DFT results

WSSe (P-3m1, no. 164), nanosheet, 1L by optB88-vdW (remark: doubtful) => electron affinity 4.22 eV
BaZnOS (Cmcm, no. 63), (1 0 0) surface, d_slab = 7.8 Å by HSEsol => electron affinity 2.13 eV
w-BN (P63mc, no. 186), (10-10) surface, d_slab = 8.8 Å by HSE06@PBE => electron affinity 1.99 eV [experiment: BN (cubic, F-43m): electron affinity -0.3 eV]
GeO, sheet by hybrid DFT (HSE06) => electron affinity 2.65 eV
Li2TaSbO6 (R-3, no. 148), (11-20) surface, d_slab = 5.2 Å by DFT-PBE => electron affinity 4.09 eV
1T-HfS2 (P-3m1), sheet, 2 layers by vdW-DF-cx => electron affinity 5.31 eV
InSb2Se4Br (C2/m, no. 12), nanosheet, 2 monolayers by PBE+D3(BJ) => electron affinity 4.37 eV
1T-HfSe2, nanosheet, 4 monolayers by DFT (LDA) => electron affinity 5.37 eV
SnSi2Ge3 (P3m1), (11-20) surface, 8.1 Å film, hydrogen-capped by DFT-PBE => electron affinity 3.35 eV
PbSnO2 (P4mm), sheet, 2 layers by rev-vdW-DF2 (remark: doubtful) => electron affinity 2.16 eV
InGaZnO4 (R3m), (11-20) surface, 5.0 Å film by PBE+D3(BJ) => electron affinity 4.68 eV
Ga3Se2S, sheet by DFT (LDA) => electron affinity 3.78 eV
ordered In0.6Al0.4P0.6As0.4 (R3m, no. 160), (11-20) surface, d_slab = 8.3 Å by DFT (LDA) => electron affinity 4.13 eV
ordered PbS0.8Te0.2 (C2/m, no. 12), (0 1 0) surface, d_slab = 6.5 Å by hybrid DFT (HSE06) => electron affinity 4.09 eV
magnesium cadmium zinc oxide (MgCdZnO3) (Cm, no. 8), (0 1 0) surface, d_slab = 5.0 Å by DFT-PBE => electron affinity 3.98 eV
ilmenite-type MgGeO3, (0001) surface, d_slab = 9.2 Å by DFT (LDA) => electron affinity 2.18 eV
sodium hydride (NaH) (Fm-3m, no. 225), (0 0 1) surface, d_slab = 7.2 Å by WC => electron affinity 0.88 eV
Bi2Te2S (R-3m, no. 166), nanosheet, 2 monolayers by HSE06@PBE => electron affinity 4.38 eV
MgS2 (R-3m), (11-20) surface, 7.9 Å film by vdW-DF-cx => electron affinity 3.97 eV
ordered Ca0.5Ba0.5S (R-3m, no. 166), (11-20) surface, d_slab = 4.2 Å by WC => electron affinity 1.63 eV
gallium phosphide (GaP), (1 1 0) surface, d_slab = 11.5 Å by PW91 => electron affinity 4.15 eV [experiment: electron affinity 3.74 eV ((110) face, photoemission ionisation energy less the band gap)]
beta-GaAlO3, (0 0 1) surface, d_slab = 22.4 Å by DFT-PBEsol => electron affinity 5.56 eV
CO2 (P3121, no. 152), (0001) surface, d_slab = 4.6 Å by DFT (r2SCAN) => electron affinity 3.61 eV
indium gallium aluminum nitride (InGaAlN3) (P3m1, no. 156), (11-20) surface, d_slab = 9.9 Å by DFT (LDA) => electron affinity 4.74 eV
Ga6SeS5, sheet by SCAN (remark: doubtful) => electron affinity 3.85 eV
ordered Ga0.5Al0.5N (Cm, no. 8), (0 1 0) surface, d_slab = 6.3 Å by DFT (r2SCAN) => electron affinity 3.45 eV
ordered Sn0.5Ge0.5S, nanosheet by r2SCAN+rVV10 => electron affinity 3.81 eV
tantalum niobium oxide (TaNbO5) (P21/m, no. 11), (0 1 0) surface, d_slab = 9.6 Å by DFT-PBEsol => electron affinity 4.15 eV
Ga3PSb2 (I-4m2, no. 119), (1 0 0) surface, d_slab = 8.5 Å by r2SCAN+D3(BJ) => electron affinity 4.21 eV
Al2GaNP2 (P3m1, no. 156), (11-20) surface, d_slab = 5.5 Å by PBE+D4 => electron affinity 4.66 eV
BiSbTe3 (R3m, no. 160), nanosheet, 2 monolayers by PBE+D3 => electron affinity 4.37 eV
α-HgI2 (P42/nmc, no. 137), nanosheet, 2 monolayers by r2SCAN+D3(BJ) => electron affinity 4.46 eV